Simulation summary

crystal, symmetry, case, functional, remark, result, expt.
LiCuCdGeS4, I-4, -, HSEsol, -, heat of formation -0.76 eV per atom, -
Ru₂RhGe₃(0 1 0) surface, "P2₁2₁2₁, orthorhombic", -, r2SCAN meta-GGA, -, work function Φ 4.57 eV, -
SmTiO₂N, "Pmc2₁, orthorhombic", -, HSE06 hybrid DFT, 4f levels left out, calculated direct band gap 2.96 eV, -
Rb₂TeCl₄, "I4/mmm, tetragonal", -, r²SCAN+rVV10, -, bulk elastic modulus 14 GPa, -
alpha-quartz GeO2, P3121, -, DFT-LDA, -, atomic volume 12.9 Å³ per atom, "volume = 13.54 Å³/atom (298 K, diffraction)"
Mn₇Al₂Bi₆, "C2/m, monoclinic", -, r2SCAN meta-GGA, -, modulus of rigidity 24 GPa; Young's modulus E 62 GPa, -
Al₂SnS₄, "Cccm, orthorhombic", -, r²SCAN+rVV10, -, heat of formation -1.02 eV per atom, -
Hf2Zr4Ru5Pt2, I4/mmm, -, r2SCAN meta-GGA, -, atomic volume 17.3 Å³ per atom, -
SrTh₅Sb₃, "I4/mmm, tetragonal", -, r²SCAN+rVV10, -, mean surface energy of the equilibrium morphology 0.85 J m⁻²; Wulff area fraction of the main facet family 47 %; Wulff shape flatness 2.04; elongation of the Wulff polyhedron 1; ECS sphericity 0.83; formation energy of a 5 nm nanoparticle -0.556 eV per atom, -
B₄As₃P, "Pmc2₁, orthorhombic", -, r2SCAN meta-GGA, -, atomic volume 13.1 Å³ per atom, -
Hf₂Zr₂Hg₂CN₂(0001) surface, "P3̄m1, trigonal", -, r2SCAN meta-GGA, -, E_surf 0.88 J m⁻², -
Y₆ZrTe₈(2 1 0) surface, "P1̄, triclinic", -, RPBE, -, ΔE_H (RPBE) -0.12 eV, -
Zr₁₃Pd₁₀Cu₃Sn₁₃, "P1, triclinic", -, r2SCAN meta-GGA, -, total magnetic moment per atom 0.00 μB/atom, -
V₃₆Ga₁₁BC₁₂, "Pmm2, orthorhombic", nonmagnetic calculation, r2SCAN meta-GGA, -, atomic volume 11.8 Å³ per atom, -
Ag2MgGeS4, I-4, -, HSE06 hybrid DFT, -, calculated direct band gap 2.43 eV; calculated E_gap with SO coupling 2.42 eV, -
MgO, -, -, "TDDFT on the F centre (PBE0, in an embedded cluster)", -, "TDDFT mean energy of the F-centre absorption band 5.39 eV; F-centre excitation energy (lowest band component, TD-DFT) 5.39 eV; splitting of the F-center band components at the TD-DFT level 0.00 eV", -
KGdO₂, "R3̄m, rhombohedral", -, HSE06 hybrid DFT, -, calculated direct band gap 5.42 eV; calculated E_gap with SO coupling 5.34 eV; volumetric mass density 5.67 g/cm³; formation energy with respect to competing phases -146 meV/atom, "density = 5.73 g/cm³ (α-NaFeO2 type, X-ray density)"
Cd(NH₃)F₂, "Cm, monoclinic", -, r²SCAN+D4, -, heat of formation -1.27 eV per atom, -
LiGaBr₄, "I4̄, tetragonal", -, DD-r²SCANH with spin-orbit coupling, -, calculated band gap 6.61 eV, -
diopside (CaMgSi2O6), C2/c, (110) surface, r2SCAN meta-GGA, -, E_surf 1.06 J m⁻², -
NiCu, "R3̄m, rhombohedral", -, r2SCAN meta-GGA, -, heat of formation 0.03 eV per atom, -
Co5Ni3Pt7, Cmmm, -, r2SCAN meta-GGA, -, maximum local moment m_max 2.23 Bohr magnetons; saturation magnetic polarisation Js 0.93 T; spin polarization ratio at the Fermi energy (absolute value) 62 %; energy of the lowest non-ferromagnetic order relative to the ferromagnetic state 37 meV per magnetic atom, -
MgMoN₂, "P6₃/mmc, hexagonal", -, r²SCAN+rVV10, -, volumetric mass density 6.42 g/cm³; formation energy with respect to competing phases -239 meV/atom; crystal binding energy relative to isolated atoms 5.48 eV per atom, -
Hg₈Cd₁₅SnSe₈S₁₆(1 0 0) surface, "P1, triclinic", -, r²SCAN+rVV10, -, E_surf 0.31 J m⁻², -
EuMg₂Au₄, "I4/mmm, tetragonal", -, r2SCAN meta-GGA, -, surface energy of the most stable facet and termination 0.84 J m⁻²; work function of the most stable termination of the lowest-energy surface 3.30 eV, -
Cs3ErAs2, Ibam, (010) surface, r2SCAN meta-GGA, -, E_surf 0.15 J m⁻², -
V₂W₂O₁₁, "P1̄, triclinic", nonmagnetic calculation, r²SCAN+U+rVV10, -, calculated direct band gap 1.56 eV, -
HfNb₂C₃, "P6₃/mmc, hexagonal", -, r2SCAN meta-GGA, -, modulus of rigidity 198 GPa; Young's modulus E 483 GPa, -
Mg2RuH6, Fm-3m, -, r2SCAN meta-GGA, -, heat of formation -0.40 eV per atom, -
Cs₃Mg₂F₇, "I4/mmm, tetragonal", -, HSE06 hybrid DFT, -, calculated band gap 8.77 eV, -
Ba₃NiO₄(0001) surface, "R3̄c, rhombohedral", -, r2SCAN meta-GGA, -, "r2SCAN E_ads(H₂, molecular) -0.10 eV", -
Co₇Al₂₂O₄₀, "C2, monoclinic", -, r2SCAN meta-GGA, -, heat of formation -2.86 eV per atom, -